First-principles data

With PET-MAD-S 1.6 (machine-learned potential), we obtain for Ca3SiO in Pnma (+1% biaxial strain in the (010) plane) a V/N of 21.1 Å³/atom. When unstrained Ca3SiO (Pnma) is measured, the volume is 20.98 Å³/atom (diffraction).
With PET-OMat-S (machine-learned potential), we obtain for Au7Si in Fm-3m an arithmetic mean of the Voigt and Reuss shear moduli of 6.86 GPa, a polycrystalline Young's modulus (Hill) of 20.24 GPa, a second-order elastic constant C11 of 135.5 GPa, a second-order elastic constant C12 of 129.9 GPa, a second-order elastic constant C44 of 12.30 GPa and a Poisson's ratio from the Hill-averaged bulk and shear moduli of 0.474.